First-principles data

Ti₂VCN₂ (Imm2, #44); HSE03; density of states within about 0.2 eV of the Fermi level 0.342 states/eV per atom
MoCo2 (Cmcm); r2SCAN+rVV10; density of states within about 0.2 eV of the Fermi level 1.007 states/eV per atom
ZrVMo (P3m1, #156); DFT-LDA; density of states within about 0.2 eV of the Fermi level 1.151 states/eV per atom; mean Fermi velocity 3.209 10⁵ m/s
L12 Pt3Sn (Pm-3m), -2% biaxial strain in the (001) plane; HSE06 hybrid DFT; density of states within about 0.2 eV of the Fermi level 0.184 states/eV per atom; mean Fermi velocity 4.443 10⁵ m/s; energy relative to the unstrained cell 12.01 meV/atom; mean in-plane stress, positive in tension -5.612 GPa
Ir2GaAl (P4/mmm); BEEF-vdW; density of states within about 0.2 eV of the Fermi level 0.435 states/eV per atom; mean Fermi velocity 3.390 10⁵ m/s; shear modulus (Hill average) 56.31 GPa; Young's modulus (Hill average) 155.4 GPa; elastic constant C11 272.0 GPa; elastic constant C12 175.5 GPa
Mg₄Pd₂GaAl (P6̄m2, #187); AM05; density of states within about 0.2 eV of the Fermi level 0.310 states/eV per atom
Mg₂Cu₃S₄Te (R3m, #160), +1.5% uniaxial strain along [0001]; HSE06 hybrid DFT; density of states within about 0.2 eV of the Fermi level 0.492 states/eV per atom; energy relative to the unstrained cell 0.893 meV/atom; uniaxial stress, positive in tension 1.105 GPa
Pd₂Si (Immm, #71), on the lattice of Cu2Si; DFT (PBEsol); density of states within about 0.2 eV of the Fermi level 0.411 states/eV per atom; mean Fermi velocity 7.804 10⁵ m/s; Drude plasma energy (mean over directions) 7.964 eV; resistivity times mean free path, ρλ (mean over directions) 6.797 10⁻¹⁶ Ω m² [lab value: unstrained Pd2Si (P-62m): plasma energy 2.8 eV (Drude fit to optical constants)]
Sr₂MnO₃ (Immm, #71), +0.5% uniaxial strain along [010]; MS1; density of states within about 0.2 eV of the Fermi level 0.129 states/eV per atom; spin polarisation near the Fermi level 11.06 %; largest spin moment on one atom 3.181 μB
Ti₂CSb (R3̄m, #166); WC; density of states within about 0.2 eV of the Fermi level 0.850 states/eV per atom; mean Fermi velocity 3.792 10⁵ m/s
Sn₂GePb₅ (Pm, #6), +4.5% biaxial strain in the (001) plane, other dimensions held; HSE03; density of states within about 0.2 eV of the Fermi level 0.195 states/eV per atom; energy relative to the unstrained cell 34.60 meV/atom; mean in-plane stress, positive in tension 2.930 GPa
YV₂Sn₂ (I4/mmm, #139), on the lattice of YV2Ge2; LAK; density of states within about 0.2 eV of the Fermi level 0.432 states/eV per atom
Li₃In (Fm3̄m, #225), at 3 GPa; DFT (PBEsol); density of states within about 0.2 eV of the Fermi level 0.371 states/eV per atom; mean Fermi velocity 8.808 10⁵ m/s
Pt₇Ni (Fm3̄m, #225); LAK; density of states within about 0.2 eV of the Fermi level 1.040 states/eV per atom; spin polarisation near the Fermi level -51.60 %; largest spin moment on one atom 1.194 μB
Ge₂Sn₄SiC (Amm2, #38), +0.8% uniaxial strain along [100]; r2SCAN meta-GGA; density of states within about 0.2 eV of the Fermi level 0.162 states/eV per atom; energy relative to the unstrained cell 0.388 meV/atom; uniaxial stress, positive in tension 0.709 GPa
Ge₅C₃ (R3m, #160); GFN1-xTB (tight binding); density of states within about 0.2 eV of the Fermi level 0.232 states/eV per atom; shear modulus (Hill average) 19.12 GPa; Young's modulus (Hill average) 51.62 GPa; elastic constant C11 173.4 GPa; elastic constant C12 72.49 GPa; elastic constant C13 11.70 GPa
Zr4Cd (I4/mmm); r2SCAN+SOC; density of states within about 0.2 eV of the Fermi level 0.937 states/eV per atom
NbZr₂C (Cmcm, #63), +1% biaxial strain in the (010) plane; DFT (PBEsol); density of states within about 0.2 eV of the Fermi level 0.884 states/eV per atom; energy relative to the unstrained cell 3.244 meV/atom; mean in-plane stress, positive in tension 2.982 GPa
Ti₂HfNbC₄ (P4mm, #99); HISS; density of states within about 0.2 eV of the Fermi level 0.156 states/eV per atom
In2Sn (P63/mmc); TM; density of states within about 0.2 eV of the Fermi level 0.481 states/eV per atom
TiS (P6₃/mmc, #194); WC; density of states within about 0.2 eV of the Fermi level 0.641 states/eV per atom; mean Fermi velocity 2.720 10⁵ m/s
η-AuSn₄ (Ccce, #68), +0.8% biaxial strain in the (001) plane; r2SCAN+D3(BJ); density of states within about 0.2 eV of the Fermi level 0.404 states/eV per atom; energy relative to the unstrained cell 0.986 meV/atom; mean in-plane stress, positive in tension 0.826 GPa
Cu₂MoBr₆ (R3̄, #148); r2SCAN meta-GGA; density of states within about 0.2 eV of the Fermi level 0.568 states/eV per atom; spin polarisation near the Fermi level 98.70 %; largest spin moment on one atom 1.992 μB
CrS (P6₃/mmc, #194); HSE06 hybrid DFT (remark: not the ground state); density of states within about 0.2 eV of the Fermi level 0.272 states/eV per atom; spin polarisation near the Fermi level 99.99 %; largest spin moment on one atom 3.807 μB [lab value: CrS (monoclinic, C2/c): ordered moment 3.4 μB (for Cr, neutron diffraction)]